Calculated properties

1. Nb8C5N in Cmmm: PET-OMat-S (machine-learned potential) volume 12.7 Å³/atom
2. PtNi5Si3 in Amm2: DFT (PBEsol) volume 11.6 Å³/atom
3. rutile SnO2 in P42/mnm: rigid-ion Morse (force field) volume 12.0 Å³/atom [measured: volume = 11.91 Å³/atom (diffraction)]
4. CaZn2Ga2 in P4/nmm: DFT (PBE) volume 19.7 Å³/atom
5. ordered Sn0.5Ge0.5O2 in R-3m: rigid-ion Morse (force field) volume 24.7 Å³/atom
6. Mg6S4SeTe in P3m1: MACE-MPA-0 (machine-learned potential) volume 25.7 Å³/atom
7. In2AlP2Sb in Imm2, +1.5% biaxial strain in the (100) plane: DFT (PBE) volume 28.0 Å³/atom
8. Fe3Pb2 in R-3m: DFT-LDA volume 16.1 Å³/atom
9. Heusler Ru2FeSi: DFT (PBEsol) volume 12.4 Å³/atom
10. ReRu3 in P63/mmc: PET-OMAD-S (machine-learned potential) volume 13.6 Å³/atom
11. KGdCo2O6 in P4/mmm: MACE-MPA-0 (machine-learned potential) volume 11.1 Å³/atom
12. MoSeTe in P6_3mc: DFT-LDA volume 21.6 Å³/atom
13. Sr2Zn4TlIn in R-3m: PET-OMAD-S (machine-learned potential) volume 22.1 Å³/atom
14. Au2HgSn in P-6m2: MACE-MPA-0 (machine-learned potential) volume 23.9 Å³/atom
15. ordered Ba0.5Sr0.5Hf0.5Ti0.5O3 in Pmmm: PET-MAD-S 1.6+D3(BJ) (machine-learned potential) volume 13.2 Å³/atom
16. TiNbO4 in Cmmm: DFT (PBEsol) volume 11.0 Å³/atom